{"compound": "AgBTeSe", "space_group": "I212121", "method": "DFT (LDA)", "highest zone-centre vibration of the computed cell [cm⁻¹]": 573.1}
{"compound": "Pd2Ag3", "space_group": "C2/m", "method": "EAM (force field)", "shear modulus (Hill average) [GPa]": 37.69, "Young's modulus (Hill average) [GPa]": 103.2, "Poisson's ratio (Hill average)": 0.369, "longitudinal speed of sound in a polycrystal [km/s]": 4.032, "transverse speed of sound in a polycrystal [km/s]": 1.836, "elastic Debye temperature [K]": 244.9}
{"compound": "Rb2SeCl6", "space_group": "Fm-3m", "experiment": "volume = 27.59 Å³/atom (diffraction)", "method": "DFT-PBEsol", "volume [Å³/atom]": 27.6}
{"compound": "monoclinic copper germanium sulfide", "space_group": "Cc", "system": "+1.6% [001] uniaxial strain", "method": "DFT-r2SCAN", "longest distance from Cu to its first shell of neighbours [Å]": 2.305, "mean transverse strain [%]": -0.459}
{"compound": "Li2AlO2F", "space_group": "P-3m1", "method": "DFT-PBEsol", "static dielectric constant": 10.3}
{"compound": "Sb4Te3", "space_group": "R-3m", "system": "at a pressure of 1.5 GPa", "method": "r2SCAN+D4", "density of states within about 0.2 eV of the Fermi level [states/eV per atom]": 0.083}
{"compound": "Pd5Al3", "space_group": "Cmmm", "method": "PET-OMAD-S (machine-learned potential)", "volume [Å³/atom]": 14.1}
{"compound": "CaMg2CdO4", "space_group": "Cmmm", "method": "DFT-r2SCAN", "longest distance from Mg to its first shell of neighbours [Å]": 2.269}